{"formula": "Be3Zn3S4Se2 (0 1 0) surface", "sg": "Cm", "case": "16.8 Å thin film", "xc": "SevenNet-0 (machine-learned potential)", "surface energy [J/m2]": 0.38}
{"formula": "α-thorium disilicide (1 1 0) surface", "case": "4.3 Å thin film", "measured": "bulk ThSi2 (I41/amd): band gap = 0 eV (a metal, no gap)", "xc": "r²SCAN+SOC", "computed E_g [eV]": 0.00}
{"formula": "ThCr2Si2-type BaPd2As2", "sg": "I4/mmm", "case": "(100) surface, 6.7 Å film", "xc": "PET-OMat-S (machine-learned potential)", "surface energy [J/m2]": 0.57}
{"formula": "ordered Ba0.25Sr0.75F2", "sg": "Pm-3m", "xc": "GGA-PBEsol", "unit cell dimension a [angstrom]": 5.861}
{"formula": "CNH6F", "sg": "R3m", "xc": "LDA", "computed E_g [eV]": 5.88}
{"formula": "MoPtTe4", "sg": "P-6m2", "case": "substitutional niobium impurity at the molybdenum site, 1 out of 4", "xc": "r²SCAN+rVV10", "density of states within about 0.4 eV of the Fermi energy [states/eV per atom]": 0.424}
{"formula": "rock-salt lanthanum monoantimonide (0 0 1) surface", "case": "9.8 Å thin film", "xc": "r²SCAN+D4", "E_vac − E_F [eV]": 3.82}
{"formula": "RuIr2NiSi8", "sg": "Cmmm", "case": "substitutional gallium impurity at the iridium site, 1 out of 4", "xc": "GGA-PBEsol", "substitutional energy [eV]": 2.30}
{"formula": "TaSi3C4", "sg": "P3m1", "case": "neutral tantalum vacancy, 32-atom cell, chemical potentials of the pure elements", "xc": "PET-OMat-S (machine-learned potential)", "energy of formation [eV]": 3.07}
{"formula": "Nb4C3N", "sg": "Fmm2", "case": "neutral carbon vacancy (site 1 of 2), 24-atom cell, chemical potentials of the pure elements", "xc": "SCAN", "remark": "doubtful: it includes the strain energy of another functional's geometry", "energy of formation [eV]": 0.98}
{"formula": "MoCoSi", "sg": "F-43m", "xc": "revPBE", "maximum site-projected spin moment [Bohr magnetons]": 0.155}
{"formula": "orthorhombic nickel monosilicide (1 0 0) surface", "sg": "Pnma", "case": "7.6 Å thin film", "measured": "NiSi (Pnma): work function = 4.84 eV (approximate value)", "xc": "GGA-PBE", "E_vac − E_F [eV]": 4.64}
{"formula": "half-Heusler ScPtSb", "xc": "HSE", "computed E_g [eV]": 1.00}
{"formula": "ordered Si1.5Ge0.5C (11-20) surface", "sg": "P3m1", "case": "9.8 Å thin film", "xc": "GGA-PBEsol", "density of states within about 0.2 eV of the Fermi energy [states/eV per atom]": 0.079}
{"formula": "ordered In0.25Ga0.5Al0.25As (11-20) surface", "sg": "R3m", "case": "10.3 Å thin film", "xc": "GGA-PBE", "valence band maximum below the vacuum level [eV]": 4.99}
{"formula": "GaTaTe4", "sg": "P2/m", "xc": "PBE+D3(BJ)", "heat of formation [eV/atom]": -0.18}
{"formula": "HfMoN2O2 (1 1 0) surface", "sg": "C2/m", "case": "11.2 Å thin film", "xc": "WC", "remark": "doubtful: the cells may differ in a second way, such as a distortion that only some of them made, so their differences needn't come from the stated change", "computed smallest direct gap [eV]": 1.589}
{"formula": "Ca2N (calcium subnitride)", "sg": "R-3m", "measured": "volume = 24.02 Å³/atom (298 K, diffraction)", "xc": "MACE-MPA-0 (machine-learned potential)", "volume per atom [Å3/atom]": 23.5}
{"formula": "InAs (indium monoarsenide)", "case": "neutral arsenic vacancy, 32-atom supercell, In-rich conditions", "xc": "GGA-PBEsol", "energy of formation [eV]": 2.19}
{"formula": "Ag3LiS2", "sg": "Ibam", "xc": "LAK", "remark": "doubtful: it includes the strain energy of another functional's geometry", "heat of formation [eV/atom]": -0.57}
{"formula": "β-tin-type indium monoantimonide", "sg": "I-4m2", "xc": "GGA-PBE", "N(E_F) [states/eV per atom]": 0.426, "mean Fermi velocity ⟨v_F⟩ [10⁵ m/s]": 11.51}
{"formula": "ordered LiGa0.5Al0.5O2 (0 1 0) surface", "sg": "C2/m", "case": "7.2 Å thin film", "xc": "HSE06@PBE", "valence band maximum below the vacuum level [eV]": 7.15}
{"formula": "ordered Zr0.5Ti0.5Si", "sg": "Pmc2_1", "case": "substitutional indium impurity at the silicon site (next to 2 Si, 3 Ti and 4 Zr), 1 out of 16", "xc": "LDA", "remark": "doubtful: it includes the strain energy of another functional's geometry", "substitutional energy [eV]": 2.15}
{"formula": "ordered Sn0.125Si0.875C", "sg": "Pm", "case": "neutral carbon vacancy (site 6 of 8), 32 atoms/cell", "xc": "HSE", "computed energy separation between the highest filled and lowest empty states [eV]": 0.062}
{"formula": "ordered In0.5Ga0.5As0.5P0.5", "sg": "I2_12_12_1", "xc": "GGA-PBEsol", "InGaP2–InGaAs2 mixing energy (P-4m2 endmembers as reference) [meV atom⁻¹]": 3.204}
{"formula": "HfTiCO", "sg": "R3m", "case": "neutral hafnium vacancy, 28 atoms/cell", "xc": "GGA-PBE", "density of states within about 0.4 eV of the Fermi energy [states/eV per atom]": 0.329}
{"formula": "TaGeC2 (10-10) surface", "sg": "P6_3mc", "case": "5.6 Å thin film", "xc": "r²SCAN+rVV10", "density of states within about 0.2 eV of the Fermi energy [states/eV per atom]": 0.206}
{"formula": "ScAuSi", "sg": "P-6m2", "measured": "a = 4.212 Å (single crystal, single-crystal diffractometry)", "xc": "r²SCAN", "unit cell dimension a [angstrom]": 4.223, "c lattice constant [angstrom]": 6.880, "density ρ [g/cc]": 8.438, "mean distance to the closest neighbouring atom [angstrom]": 2.612, "minimum nearest-neighbour distance [angstrom]": 2.501}
{"formula": "PbAlGeH", "sg": "P3m1", "xc": "r²SCAN", "remark": "doubtful: two programs disagree under PBEsol", "volume per atom [Å3/atom]": 19.4}
{"formula": "InScO3 (11-20) surface", "sg": "R3c", "case": "10.8 Å thin film", "xc": "GGA-PBE", "E_vac − E_CBM [eV]": 4.55}
{"formula": "TaMo (1 0 0) surface", "sg": "Cmmm", "case": "8.0 Å thin film", "xc": "GGA-PBE", "remark": "doubtful: it includes the strain energy of another functional's geometry", "surface energy [J/m2]": 3.20}
{"formula": "ordered WS1.5Se0.5", "sg": "P-3m1", "xc": "r²SCAN+D3(BJ)", "unit cell dimension a [angstrom]": 3.200, "c lattice constant [angstrom]": 25.15}